First-principles data

| crystal | space group | method | remark | highest-frequency Γ mode without LO–TO splitting [cm-1] | experiment |
|---|---|---|---|---|---|
| tetragonal Au1 Ca1 Ga2 Pd1 | P4/nmm | PBEsol | without LO-TO splitting | 225 | - |
| ZrPtSe4 | C2/m | PET-MAD-S 1.6+D3(BJ) (machine-learned potential) | without LO-TO splitting | 250 | - |
| orthorhombic B2 Hf2 In1 | Cmmm | PBEsol | without LO-TO splitting | 952 | - |
| monoclinic Ca5 S6 Sr1 | C2/m | PBEsol | without LO-TO splitting | 267 | - |
| ZrVTe4 | P2/m | rVV10 | without LO-TO splitting | 222 | - |
| tetragonal Cd1 Ge1 S4 Tl2 | I-42m | PBEsol | without LO-TO splitting | 368 | - |
| orthorhombic Bi1 In1 Mg1 | Pnma | PBEsol | without LO-TO splitting | 194 | - |
| hexagonal C2 Ti1 V1 | P6_3/mmc | SevenNet-l3i5 (machine-learned potential) | without LO-TO splitting | 676 | - |
| monoclinic Mo1 Si10 W4 | C2/m | MACE-MPA-0 (machine-learned potential) | without LO-TO splitting | 403 | - |
| trigonal Pb2 S2 Se1 Sn1 | P-3m1 | PBEsol | without LO-TO splitting | 223 | - |
| ZrSnS2Se2 | C2/m | rVV10 | without LO-TO splitting | 291 | - |
| hexagonal Co1 Ir1 Ru2 | P-6m2 | SevenNet-l3i5 (machine-learned potential) | without LO-TO splitting | 299 | - |
| tetragonal Co1 Si1 Sr1 | P4/nmm | SevenNet-0 (machine-learned potential) | doubtful: it relaxed to a cell whose proportions differ from the given one's by over 8%; without LO-TO splitting | 378 | - |
| monoclinic Hf4 Se10 Zr1 | C2/m | PET-OMAD-S+D3(BJ) (machine-learned potential) | without LO-TO splitting | 237 | - |
| tetragonal As2 Co1 La1 Ni1 | I-4m2 | SevenNet-0 (machine-learned potential) | without LO-TO splitting | 246 | - |
| cubic Rh1 Sb1 Zn1 | F-43m | PET-OMat-S (machine-learned potential) | without LO-TO splitting | 176 | - |
| trigonal Pb2 Sr1 Te3 | P-3m1 | SOGGA | without LO-TO splitting | 138 | - |
| rhombohedral Cu2 Mg1 Se2 | R-3m | PBEsol | without LO-TO splitting | 309 | - |
| tetragonal C4 Hf5 N1 | I4/m | PBEsol | without LO-TO splitting | 637 | - |
| Mn5Si | P4/mmm | PBEsol | without LO-TO splitting | 380 | - |
| monoclinic O2 Ti5 | C2/c | MACE-MPA-0 (machine-learned potential) | without LO-TO splitting | 360 | - |
| BaIn2Ga2 | I4/mmm | MACE-MPA-0 (machine-learned potential) | without LO-TO splitting | 185 | - |
| orthorhombic Cu3 Ga8 Pd2 | Cmmm | PET-OMat-S (machine-learned potential) | doubtful: it relaxed to a cell whose proportions differ from the given one's by over 8%; without LO-TO splitting | 213 | - |
| tetragonal iron indium sulfide (FeIn2S4) | I-42m | PBEsol | without LO-TO splitting | 329 | FeIn2S4 (alloy, Fd-3m): highest zone-centre phonon 370 cm⁻¹ (Raman scattering) |